Calculations on NaNdZr2O6 [Fm-3m, #225] with DFT-PBE yield a mean atomic volume of 14.2 Å³ per atom.

Calculations on EuAgBi [P63/mmc] (+1% biaxial strain in the (0001) plane) with DFT-PBE yield a largest on-site spin moment of 7.043 μB.

Calculations on Ti2TaC2Si [P63mc, #186] with PET-MAD-S 1.6 (machine-learned potential) yield a formation energy of -0.89 eV per atom.

Calculations on NaCo2F7 [C2/c] with PBE+U yield a largest on-site spin moment of 3.230 μB.

Calculations on Pb3Sn2Se2Te3 [I4mm, #107] with DFT-r2SCAN yield a calculated minimum direct band gap of 0.320 eV.

Calculations on MgZn4O5 [I-4m2, #119] with SevenNet-0 (machine-learned potential) yield a bulk elastic modulus of 126 GPa.

With PBE+D4, we obtain for boron nitride (BN) [F-43m, #216] a mean atomic volume of 5.9 Å³ per atom. When it is measured, the volume is 5.91 Å³/atom (diffraction).

Calculations on manganese monotelluride (MnTe) [P63/mmc, #194] (uniaxial strain ∥ [11-20]: +1%) with HSEsol (remark: not the ground state) yield a calculated energy band gap of 0.00 eV. In experiments on MnTe (P63/mmc), the band gap is 1.3 eV (roughly, an indirect gap, at liquid-helium temperature, on a bulk sample).